DFT results

At the DFT-PBEsol level, CaMg2P2O8 [P-3] shows a direction-averaged n(0) of 1.587 and a Δn (n_e − n_o) of 0.001.
According to DFT-r2SCAN, In2Al5As4Bi3 [R3m] (+1.6% uniaxial strain along [1-100]) has a lattice parameter along the a axis of 4.343 Å, a cell parameter along the c axis of 74.01 Å, a D_calc of 5.380 g cm⁻³, an average distance from each atom to its closest neighbor of 2.567 Å, a shortest bond length from Al to its first coordination sphere of 2.461 Å and a maximum first-shell bond length around aluminum of 2.733 Å.
According to DFT-r2SCAN, Ca6Pb2NF [Fm-3m] has an electron effective mass m* of 0.09 m0.
At the PET-OMat-S+D3(BJ) (machine-learned potential) level, CdI2-type SiS2 [P-3m1] shows a V/N of 18.0 Å³ per atom. In the lab, SiS2 (I-42d) shows a volume of 21.34 Å³/atom (diffraction).
According to DFT-r2SCAN, Ti4Pt4SnSi3 [P-43m] has a bulk modulus B of 172 GPa.
According to DFT-HSE06, SnSbAsO6 [P312] has a calculated energy band gap of 2.66 eV.
According to PET-MAD-S 1.6 (machine-learned potential), KSrHgAs [F-43m] has a minimum optical phonon frequency ω_min at the Γ point (imaginary modes negative) of 54.15 1/cm.
According to PET-OMat-S (machine-learned potential), HfZrSi2O8 [I-4] (+1.2% biaxial strain in the (001) plane) has a V/N of 10.1 Å³ per atom.